formula	symmetry	case	lab value	functional	remark	mean atomic volume [Å³/atom]
AlY2LuO6	P3m1	-	-	MACE-MPA-0 (machine-learned potential)	-	12.5
K2MgSnTe4	I-42m	-	-	DFT-PBEsol	-	33.0
strontium trisulfide (SrS3)	P-421m	-	-	DFT-HSE06	-	22.5
LuHfPd2	Pm	-	-	MACE-MPA-0 (machine-learned potential)	-	20.0
Mo	Im-3m	-1.5% uniaxial strain along [001]	unstrained Mo (Im-3m): volume 15.57 Å³/atom (diffraction)	DFT-PBEsol	-	15.2
SrCu2Sn2	C2/m	+2% uniaxial strain along [001]	-	DFT-HSE06	-	22.9
Zr2Co2Ag	Immm	-	-	DFT-r2SCAN	-	16.6
Ti2Ru2C3N	Cmmm	-	-	DFT-PBEsol	-	9.9
HfWTi2Si4	Pm	-	-	HISS+SOC	-	14.7
1T-PdSe2	P-3m1	-	PdSe2 (Pbca): volume 21.20 Å³/atom (diffraction)	DFT (LDA)	-	19.2
Mo2RuIr5Al4	I4/mmm	-1.6% uniaxial strain along [100]	-	PET-MAD-S 1.6 (machine-learned potential)	-	13.8
Fe2Co	I4/mmm	external pressure of 16 GPa	-	DFT-r2SCAN	-	10.7
CsOsF6	R-3	-1.5% uniaxial strain along [1-100]	-	DFT-PBEsol	doubtful: two programs disagree under PBEsol	18.2
LaCuAl2Ga	I4mm	-3% biaxial strain in the (001) plane	-	PBEsol+D3(BJ)	-	17.8
Li3PTe4	P-43m	-	-	DFT-HSE06	-	39.9
BaRuAs	P4/nmm	-	-	PET-OMat-S (machine-learned potential)	-	29.6
BeInAlTe2Se2	C2	-	-	DFT-r2SCAN	-	27.7
AuCd	P4/mmm	-	AuCd (Pm-3m): volume 18.30 Å³/atom (diffraction)	TM	-	18.3
TiRuRh2	P4/mmm	-	-	DFT-HSE06	-	13.8
AlAu3	Pm-3m	-	-	DFT-PBEsol	-	16.5
ordered In0.25Ga0.25Al0.5Sb0.5As0.5	Cm	ε_[010] = +2.4%, uniaxial	-	DFT-PBEsol	-	27.2
RbNa2BN2	I4/mmm	-	-	PBEsol+D3(BJ)	-	15.0
Al3AsSb2	I-4m2	-2.4% biaxial strain in the (001) plane	-	DFT-PBEsol	-	26.3
CuMg2AlTe4	I-42m	-	-	DFT-r2SCAN	-	30.5